First-principles data

Crystal  Space group  Case  lab value  Functional  Remark  Result
YPt4Ge  -  (001) film, about 14 Å thick (on the ordered crystal's own axes), with Sc for the outermost Y  -  HSE  -  calculated band gap 0.0 eV
Ag$_{2}$Mg$_{3}$Rh  P$\bar{3}$m1  -  -  MACE-MPA-0 (machine-learned potential)  -  volume 17 Å³/atom
BY  R$\bar{3}$m  substitutional Cl on the B site, site fraction 1/14  -  GGA-PBEsol  doubtful: this method may have relaxed the cell to another structure than the given one  density of states within about 0.4 eV of the Fermi level 0.650 states/eV per atom
2H-CSi  P6$_{3}$mc  substitutional H on the Si site, site fraction 1/24  -  PBEsol+D3  -  net spin moment of the cell 1 μB; largest spin moment on one atom 0.199 μB
Ba$_{3}$In$_{4}$Sr$_{2}$  P$\bar{3}$m1  substitutional K on the Sr site, site fraction 1/8  -  r²SCAN  -  substitution energy 0.9 eV
AlHf$_{4}$P  I422  substitutional Ti on the Hf site, site fraction 1/16  -  HSE  -  density of states within about 0.4 eV of the Fermi level 0.318 states/eV per atom
Na$_{4}$Se$_{4}$Sn(001) surface  P$\bar{4}$2$_{1}$c  10.9 Å thick film  -  GGA-PBEsol  -  ionization energy 5.6 eV
Si5C  P2/m  neutral He interstitial, 24-atom cell, C-rich  -  r²SCAN  -  formation energy 1.3 eV
TaW$_{5}$  C2/m  neutral Ta antisite on the W site (site 1 of 3), periodic cell with 36 atoms  -  HSE  -  density of states within about 0.4 eV of the Fermi level 0.314 states/eV per atom
Al$_{4}$Mo(100) surface  I4/m  9.8 Å thick film  -  r2SCAN+SOC  doubtful: it includes the strain energy of another functional's geometry  surface energy 1.9 J/m2
Fe$_{10}$Si$_{2}$Zr  C2/m  neutral missing Si atom, periodic cell with 26 atoms  -  r²SCAN  -  mean outward shift of the defect site's first shell of neighbours -0.025 Å; largest shift of a host atom 0.123 Å
Sn5Te6  C2/m  In substituting for Sn (site 1 of 3), 1 in 15  -  rev-vdW-DF2  -  substitution energy -0.2 eV
Al$_{3}$Ru$_{2}$  I4/mmm  substitutional Cd on the Ru site, site fraction 1/10  -  r²SCAN  -  density of states within about 0.4 eV of the Fermi level 0.256 states/eV per atom
Ga$_{2}$NV$_{3}$  P4$_{1}$32  substitutional C on the N site, 12.5% C-doped  -  HSE  -  density of states within about 0.4 eV of the Fermi level 0.381 states/eV per atom
Cd$_{6}$S$_{2}$SeTe$_{3}$  Cm  -  -  GGA-PBEsol  -  formation energy -0.5 eV/atom
Ca$_{2}$Cu$_{9}$Sr  C2/m  substitutional Fe on the Cu site (site 2 of 3), site fraction 1/27  -  r²SCAN  -  lattice constant a 9.077 Å; lattice constant b 5.238 Å; lattice constant c 8.801 Å; mean distance from the doped site to its 6 nearest neighbours 2.530 Å; change in volume per atom 0.247 %
RuO2  Pa-3  V substituting for Ru, 1 in 8  -  AM05  -  density of states within about 0.4 eV of the Fermi level 0.634 states/eV per atom
AlRbS$_{2}$  Ama2  -  -  r2SCAN+SOC  doubtful  hole mass (harmonic mean over directions) 2.492 m_e
sphalerite-type CdSe  -  -  CdSe (F-43m): electron mass = 0.119 m_e (film, doped, 10.5 nm, 4.2 K, cyclotron resonance)  r2SCAN+D3(BJ)-ATM  -  mean electron effective mass 0.10 m_e
GeS$_{2}$Sc$_{3}$(11$\bar{2}$0) surface  P$\bar{3}$m1  3.7 Å thick film  -  HSE12+SOC  -  calculated band gap 0.0 eV
CaMg8Al4  C2/m  neutral O interstitial, 26-atom cell  -  r²SCAN  -  largest shift of a host atom 0.138 Å
C$_{7}$Ta$_{6}$W  P$\bar{1}$  neutral interstitial B atom, periodic cell with 42 atoms  -  r²SCAN  -  largest shift of a host atom 0.547 Å
Al$_{3}$CuNb$_{2}$  P6$_{3}$/mmc  -  -  mBEEF  doubtful: it includes the strain energy of another functional's geometry  formation energy -0.5 eV/atom
Cu4ZnCdGe2S2Se6  Cm  -  -  MACE-MPA-0+D3(BJ) (machine-learned potential)  -  formation energy -0.4 eV/atom
Ag$_{3}$Al$_{4}$GaSr$_{2}$  P$\bar{4}$m2  -  -  PET-MAD-S 1.6 (machine-learned potential)  -  shear modulus (Hill average) 26.90 GPa; Young's modulus (Hill average) 70.01 GPa; elastic constant C11 98.08 GPa; elastic constant C12 24.64 GPa; elastic constant C13 51.07 GPa; elastic constant C33 79.52 GPa
lonsdaleite Ge  -  -  -  GW (G₀W₀@r2SCAN)  -  calculated widest gap near the Fermi level 0.365 eV; calculated gap between filled and empty levels 0.365 eV
NaNiO6I  P312  -  -  HISS  -  calculated smallest direct gap 4.124 eV
MgNOSc  P4/mmm  substitutional Y on the Sc site, site fraction 1/8  -  r²SCAN  -  substitution energy 1.1 eV
AlHf$_{6}$Mo(100) surface  I4/mmm  6.8 Å thick film  -  r²SCAN  -  mean distance to the nearest neighbour 2.850 Å; distance between the film's outermost nuclei 4.566 Å; shortest distance between two atoms 2.729 Å
Pd$_{3}$Pt$_{4}$  Immm  neutral missing Pt atom (next to 5 Pd and 7 Pt), 35-atom simulation cell, Pd-rich chemical potentials  -  r²SCAN  -  formation energy 1.0 eV
AlO$_{3}$Si(10$\bar{1}$0) surface  P$\bar{3}$1m  8.2 Å thick film  -  HSE  -  calculated band gap 5.1 eV
wolframite-type ScTaO4  P2/c  Ge substituting for Sc, 1 in 4  -  vdW-DF3-opt2  doubtful: it includes the strain energy of another functional's geometry  substitution energy 7.1 eV